First-principles data

According to rev-vdW-DF2, rhombohedral SrBa₄Te₅ in R3̄m (+2.4% [0001] uniaxial strain) has an energy relative to the unstrained cell of 2.719 meV/atom and a uniaxial stress, positive in tension of 0.882 GPa. At the r²SCAN+rVV10 level, monoclinic PbAgBr₃ in Pm (biaxial ε_∥ = +2.4%, (001) plane) shows a volume of 35.1 Å³ per atom. At the GGA-PBEsol level, CsRbSe in P4/nmm (remark: without LO-TO splitting) shows a top optical phonon of 115 cm⁻¹. At the r²SCAN level, tetragonal CuLiFrPo₂ in I4̄m2 shows a density of states within about 0.2 eV of the Fermi level of 0.500 states/eV per atom. According to r²SCAN+D3(BJ), monoclinic MgSrBaB₂O₆ in Cm has a volume of 11.8 Å³ per atom. At the SevenNet-l3i5 (machine-learned potential) level, orthorhombic GaNb₈ in Fmmm shows a volume of 18.1 Å³ per atom. At the DFT-LDA level, cubic barium dichloride shows an energy of formation of -2.99 eV per atom. When BaCl2 (α, Pnma) is measured, the formation enthalpy is -858.6 kJ/mol (298.15 K, solution calorimetry). According to DFT-LDA, rhombohedral Sc₂SiTe in R3m has a volume of 21.6 Å³ per atom. At the PET-OMat-S (machine-learned potential) level, orthorhombic Pt₅Mo in Cmmm (keeping the FePt₅ lattice) shows a lowest optical phonon at the zone centre (negative if imaginary) of 97.36 cm⁻¹. According to LDA+SOC, hexagonal titanium monoarsenide in P6̄m2 ((0001) in-plane biaxial strain of -3%, no out-of-plane cell relaxation) has a density of states within about 0.2 eV of the Fermi level of 1.325 states/eV per atom, a largest spin moment on one atom of 0.284 μB and a largest orbital moment on one atom, in size of 0.009 μB. According to GGA-PBEsol, orthorhombic titanium orthosilicate in C222₁ has an elastic Debye temperature of 455.6 K. At the HSEsol level, cubic SnNiIn in F4̄3m shows a volume of 18.8 Å³ per atom. According to HSE12s, triclinic Zr₂Hg₃Cs₂S₈ in P1̄ has a mean electron mass of 0.57 electron masses. At the HSEsol level, tetragonal NiPt₂Fe in P4/mmm (-1.5% [001] uniaxial strain) shows a volume of 13.3 Å³ per atom. According to revPBE0, Cd2ZnSe3 in Cc has a highest zone-centre vibration of the computed cell of 199.1 cm⁻¹. According to SCAN+rVV10, tetragonal InMgRh₂ in P4/mmm has a volume of 15.2 Å³ per atom. At the r²SCAN+D3(BJ) level, trigonal bismuth thiochloride in P3m1 shows a lattice constant a of 4.019 Å, a lattice constant c of 6.037 Å, a density of 5.437 g/cm³, a mean distance to the nearest neighbour of 2.784 Å and a mean distance from Cl to its 3 nearest neighbours of 2.919 Å. Measurements on BiSCl (Pnma) find a density of 6.04 g/cm³ (298 K, X-ray). At the HSE level, orthorhombic IrCoTi₂La in Cmcm shows a volume of 18.6 Å³ per atom. At the WC level, tetragonal HfBaN₂ in P4/nmm shows an energy of formation of -1.41 eV per atom. At the r²SCAN+D3(BJ) level, tetragonal Zn₂MgCdTe₄ in I4̄ shows an energy of formation of -0.65 eV per atom. According to GGA-PBEsol, α-tungsten hemicarbide in P3̄m1 has an energy of formation of -0.03 eV per atom. Measurements on it find a formation enthalpy of -26.4 kJ/mol (298 K). According to r²SCAN, orthorhombic barium triselenide in Aea2 has a density of 4.756 g/cm³, a mean distance to the nearest neighbour of 2.597 Å, a lattice constant a of 7.361 Å, a lattice constant b of 8.918 Å, a lattice constant c of 7.962 Å and a mean distance from Se to its nearest neighbour of 2.371 Å. Experimentally, BaSe3 (BaS3 type, P-421m) has a density of 5.52 g/cm³ (X-ray powder diffraction). At the r²SCAN+rVV10 level, orthorhombic InAgZr₂ in Cmmm shows a volume of 20.5 Å³ per atom. At the r²SCAN+SOC level, CaLa3Al8 in P3m1 shows a volume of 22.2 Å³ per atom. According to r²SCAN, monoclinic La₈SeO₃ in Cm has a mean distance from O to its 6 nearest neighbours of 2.606 Å and a mean distance from Se to its 6 nearest neighbours of 2.933 Å. At the r²SCAN level, rhombohedral RhMnF₆ in R3̄ (remark: not the ground state) shows a volume of 12.0 Å³ per atom. According to HSE06+D3, rhombohedral indium(II) selenide in R3̄m has a lowest optical phonon at the zone centre (negative if imaginary) of 40.80 cm⁻¹. According to r²SCAN, tetragonal Zn₄SSe₃ in I4̄2m (+2% [001] uniaxial strain) has a static permittivity of 9.3. At the HSE12s level, tetragonal CoIrGe₄ in P4/mmm shows a volume of 15.6 Å³ per atom. At the r²SCAN+SOC level, monoclinic TiWNbC₃ in Cm shows a volume of 10.9 Å³ per atom. At the optB86b-vdW level, NiCuTe in F-43m (-2% biaxial strain in the (001) plane) shows a density of states within about 0.2 eV of the Fermi level of 0.520 states/eV per atom, a mean Fermi velocity of 5.744 10⁵ m/s, an energy relative to the unstrained cell of 3.815 meV/atom and a mean in-plane stress, positive in tension of -1.530 GPa. According to rVV10, 1T-niobium(IV) selenide (+0.75% [11̄00] uniaxial strain) has a theoretical band gap of 0.00 eV. Experimentally, unstrained NbSe2 (P63/mmc) has a band gap of 0 eV (a metal, no gap).